Calculated properties

HSE gives Cd4SSe2Te (space group P-4m2) (+1% uniaxial strain along [001], other dimensions held) a computed direct band gap of 1.309 eV, an energy difference ΔE with respect to the unstrained lattice of 0.297 meV/atom and a σ (uniaxial, tension positive) of 0.597 GPa. HSE gives In4P2AsSb (space group Pmm2) a computed direct band gap of 0.300 eV. HSE gives Ba2BiTaO6 (space group R-3) a computed direct band gap of 3.586 eV. In experiments on Ba2BiTaO6 (R-3), the band gap is 3.2 eV (film, 40 nm, optical absorption). HSE gives MgGaInS4 (space group R3m) a computed direct band gap of 1.838 eV and a harmonic average of the effective mass of holes over crystal directions of 1.151 m_e. HSE predicts that GeSnSTe (space group R3m) has a computed direct band gap of 0.707 eV. HSE06@PBE gives Al5InP6 (space group C222) (-0.75% equibiaxial strain in (001)) a computed direct band gap of 2.359 eV. HSE predicts that CaYPTe (space group R3m) has a computed direct band gap of 2.224 eV and a harmonic average of the effective mass of holes over crystal directions of 0.264 m_e. GGA-PBEsol predicts that SnCa3O5 (space group I4/mcm) has a computed direct band gap of 1.319 eV. DSH predicts that C4H5N3O5 (space group P-1) (-1.5% equibiaxial strain in (001)) has a computed direct band gap of 5.545 eV. r²SCAN predicts that Lu2HfN2S2 (space group I4/mmm) has a computed direct band gap of 1.121 eV. HSE06+D3 gives C15H10Te2 (space group P-1) a computed direct band gap of 1.300 eV. HSE gives BiAs3Se6 (space group P21/m) a computed direct band gap of 1.280 eV. HSE gives NbTi2KO6 (space group C2/m) a computed direct band gap of 1.587 eV. HSE06+D3(BJ) predicts that C2H3AuClN (space group P21/m) (P = 1.5 GPa) has a computed direct band gap of 4.449 eV. SCAN gives MgCdS2 (space group I-42d) a computed direct band gap of 2.628 eV. r²SCAN+rVV10 predicts that Pt3ZrSSe7 (space group Cm) has a computed direct band gap of 0.603 eV. r²SCAN+D3(BJ) predicts that kawazulite (Bi2Te2Se) (+1.5% [1-100] uniaxial strain, lateral dimensions fixed) has a computed direct band gap of 0.515 eV. When unstrained Bi2Te2Se (R-3m) is measured, the band gap is 0.29 eV (maximum of Bi2Te3-Bi2Se3 alloy series, near this composition). rSCAN gives InAl3P2As2 (space group Cmm2) (on the lattice of GaAl3P2As2) a computed direct band gap of 1.612 eV. HSE predicts that In7P5As2 (space group I-4m2) (+3% equibiaxial strain in (100)) has a computed direct band gap of 0.594 eV. HSE predicts that Al2Zn3S5Se (space group R3) (+1% equibiaxial strain in (0001)) has a computed direct band gap of 3.372 eV, a median optical transition energy of 7.643 eV, an energy difference ΔE with respect to the unstrained lattice of 1.117 meV/atom and an average in-plane stress (tensile positive) of 0.963 GPa. HSE06+D3 gives Br (space group Cmce) a computed direct band gap of 2.932 eV. HSE06+D3 gives Nb2O5 (space group P-1) (P = 8 GPa) a computed direct band gap of 3.780 eV and a harmonic average of the effective mass of holes over crystal directions of 1.024 m_e. As measured, Nb2O5 (orthorhombic, Pbam) at ambient pressure has a band gap of 3.5 eV. TM gives Ge2BiSbTe5 (space group P1) (remark: doubtful: the gap is so narrow that the bands may be crossed or inverted) a computed direct band gap of 0.288 eV. PBE0 predicts that La2O3 (space group Pnma) ((100)-plane biaxial strain: +1%, cell clamped out of plane) has a computed direct band gap of 4.834 eV. Measurements on La2O3 (C-form, Ia-3) find an optical gap of 5.6 eV (film, onset of strong absorption, UV absorption edge).